| Compound | Symmetry | System | Method | Remark | Result | expt. |
|---|---|---|---|---|---|---|
| CuAlSnSe₄(100) surface | I4̄ | - | r2SCAN+rVV10 | - | ionization energy 5.68 eV | - |
| SrNi₃ | R3̄m | - | r²SCAN | - | volume 15.4 Å³/atom | - |
| Hf2CoSi2 | C2/m | dilute Zr solute | r²SCAN | - | solution energy of Zr -1.53 eV; solution energy of Zr at the solubility limit -0.01 eV; Zr-induced volume change per dopant atom 1.4 Å³ | - |
| scheelite calcium tungstate | - | - | r2SCAN+U | - | computed band gap 4.68 eV | - |
| CuNiCr₂O₈ | P1̄ | - | HSE06 | - | HSE06 band gap reduction on ferromagnetic spin alignment 0.24 eV; HSE06 band gap E_g for ferromagnetic ordering 2.61 eV | - |
| Cr8SnMo7F48 | R-3 | - | r2SCAN+U | the magnetic order is undecided | magnetic moment 0.06 Bohr magnetons per atom | - |
| HfMoO₄(001) surface | P2₁/c | - | r2SCAN+rVV10 | - | surface energy 1.76 J m⁻² | - |
| ScZr₂In | P4/mmm | - | r²SCAN | - | magnetic moment 0.00 Bohr magnetons per atom | - |
| CuCdAlS₃ | Cm | - | an optimally tuned hybrid with spin-orbit coupling | - | computed band gap 2.36 eV | - |
| Tm₂O₂S (thulium oxysulfide) | P3̄m1 | - | the study of doping limits (r2SCAN, against HSE06's band edges) | - | n-type pinning energy below the CBM -0.54 eV; lowest Fermi level attainable by p-type doping, referenced to the VBM -0.08 eV | - |
| Zr₃Cu₄Ge₆ | I4/mmm | interstitial Cl atom (Clᵢ) | r²SCAN | - | change in cell volume induced by one extra chlorine atom 26.5 Å³; change in total magnetization of the cell upon insertion of one Cl atom 0.00 Bohr magnetons | - |
| Cu3Mo2O9 | P-1 | (110) surface | r²SCAN | - | surface energy 0.44 J m⁻² | - |
| BaNi₂Al₅(010) surface | Immm | spin polarisation off | r²SCAN | - | surface energy 1.29 J m⁻² | - |
| Ba₃Co(CN)₃ | P6₃/m | - | HSE06 | - | computed band gap 1.18 eV | - |
| LiV₂N₃ | Cmcm | - | PBEsol | - | volume 9.9 Å³/atom | - |
| Fe₆CoGe | R3̄m | - | r²SCAN | - | volume 11.8 Å³/atom | - |
| Gd2AuGe | Amm2 | neutral Au vacancy, Au-rich | r²SCAN | - | formation energy E_f 1.98 eV | - |
| BiGa₂Se₄ | P4/nnc | start: r²SCAN | G0W0 from r2SCAN | - | minimum over k of E_c(k) − E_v(k) in r2SCAN-based G0W0 3.13 eV; energy difference between the lowest direct and fundamental quasiparticle gaps (G₀W₀, r²SCAN starting point) 0.05 eV | - |
| Ti2Sn3O10 | Cmm2 | - | r²SCAN | - | D_calc 5.93 g/cm3; decomposition energy ΔE_d (compound minus competing phases) 32 meV atom⁻¹; cohesive energy per atom 5.59 eV per atom | - |
| LaNi₃Ge₂(101̄2) surface | P6₃/mmc | spin polarisation off | r²SCAN | - | WF 3.89 eV | - |
| Co3CdN | Pm-3m | - | r²SCAN | - | volume 11.2 Å³/atom | volume 11.34 Å³/atom (diffraction) |
| Zr₅Te₆(101̄0) surface | P3̄m1 | - | RPBE | - | ΔE_H (RPBE) -0.45 eV | - |
| LaMoO4 | P21/c | - | HSE06 | - | computed minimum direct band gap 1.54 eV | - |
| AcAu2Cd4 | I4/mmm | (110) surface | r²SCAN | - | surface energy 0.60 J m⁻² | - |